r²SCAN run on RbCO2N5 (Cc) finished: average volume per atom = 15.2 Å3/atom; vs expt.: volume 14.79 Å³/atom (100 K, diffraction)